SevenNet-l3i5 (machine-learned potential) predicts that rhombohedral Al7P6Sb (space group R3m) has a bulk elastic modulus of 74 GPa. r2SCAN+D3(BJ) predicts that trigonal Bi2STeCl2 (space group P3m1) (-1% uniaxial strain along [0001]) has a minimum optical phonon frequency ω_min at the Γ point (imaginary modes negative) of 21.23 cm⁻¹. r2SCAN+SOC gives monoclinic Cs2AcLaSe2S2 (space group P2/m) an effective mass of electrons of 0.56 m_e. WC predicts that MgZrAuZn (space group F-43m) (on the lattice of MgZrAuAg) has a minimum optical phonon frequency ω_min at the Γ point (imaginary modes negative) of 100.5 cm⁻¹. MACE-MPA-0 (machine-learned potential) predicts that tetragonal Cu2ZnSnS4 (CZTS) (space group P-42m) has an atomic volume of 20.4 Å³/atom. Experimentally, Cu2ZnSnS4 (I-4) has a volume of 20.02 Å³/atom (293 K, diffraction). PBEsol+DMFT predicts that trigonal HfTiOS (space group P-3m1) has a maximum PM-phase persistent d-shell moment of 0.257 Bohr magnetons, an instantaneous d-shell moment (maximum over sites) of 1.587 Bohr magnetons and a quasiparticle mass enhancement factor m*/mb of 1.254. r²SCAN predicts that orthorhombic Pb3CaTe4 (space group Cmmm) has a minimum optical phonon frequency ω_min at the Γ point (imaginary modes negative) of 25.96 cm⁻¹. HSE06 gives triclinic In2LuAlSe5S (space group P1) (remark: doubtful: it includes the strain energy of another functional's geometry) a ΔH_mix relative to In2LuAlS6 (R3) and In2LuAlSe6 (R3) of -0.279 meV atom⁻¹. PET-OMat-S (machine-learned potential) gives tetragonal Ti2Sn (space group I4/mmm) (on the lattice of Hf2Sn) a minimum optical phonon frequency ω_min at the Γ point (imaginary modes negative) of 127.7 cm⁻¹. HISS predicts that trigonal LaCoPoO6 (space group P312) has a calculated Eg of 3.66 eV. GGA-PBEsol gives orthorhombic InAl4SbAs4 (space group Imm2) (+0.5% biaxial strain in the (001) plane) a strain energy per atom of 0.361 meV atom⁻¹ and an average in-plane stress (σxx + σyy)/2 (tensile > 0) of 0.460 GPa. LDA predicts that hexagonal BaNi3Ga2 (space group P6/mmm) has an E_f of -0.34 eV per atom. GGA-PBEsol gives monoclinic NaLiZnGeSe4 (space group Pc) (remark: doubtful: the cell and its end members may not have kept one structure) a ΔH_mix relative to Li2ZnGeSe4 (Pc) and Na2ZnGeSe4 (Pc) of 22.59 meV atom⁻¹. r²SCAN gives rhombohedral Hg7S6Se (space group R3m) (on the lattice of Cd7S6Se) a calculated Eg of 0.00 eV. CAM-B3LYP gives SrGa2P2 (space group R-3m) a calculated Eg of 3.13 eV. SG4 predicts that hexagonal Ca3SeC3 (space group P-6m2) has a hole effective mass (harmonic mean over directions) of 0.592 m_e, a Voigt–Reuss–Hill shear modulus of 30.89 GPa, an E_VRH of 79.66 GPa, a c11 of 112.7 GPa and a c12 of 63.92 GPa. GGA-PBEsol gives orthorhombic La2TlTe (space group Cmcm) a density of electronic states g(E) within roughly 0.2 eV on either side of the Fermi level of 0.727 states/eV per atom. GGA-PBEsol gives cubic MgZrIrIn (space group F-43m) (-1.5% biaxial strain in the (001) plane) a strain energy per atom of 2.555 meV atom⁻¹ and an average in-plane stress (σxx + σyy)/2 (tensile > 0) of -1.444 GPa. r²SCAN predicts that tetragonal RuNiSi2 (space group P4mm) has a room-temperature resistivity of 48.7 μΩ-cm. MACE-MPA-0 (machine-learned potential) gives orthorhombic BaEuIr2Ge6 (space group Amm2) an E_f of -0.53 eV per atom. LAK gives tetragonal ZrHf2Mo (space group P4/mmm) an atomic volume of 21.7 Å³/atom. SevenNet-l3i5 (machine-learned potential) gives TaCu3 (space group Pm-3m) (on the lattice of TaCo3) a minimum optical phonon frequency ω_min at the Γ point (imaginary modes negative) of 140.5 cm⁻¹. r²SCAN gives V2W3C2N3 (space group P-6m2) (remark: doubtful) a ρph(300 K) along c of 166.1 μΩ-cm. TM predicts that MgBeSn2As4 (space group I-4) (remark: doubtful: it includes the strain energy of another functional's geometry) has an E_f of -0.21 eV per atom.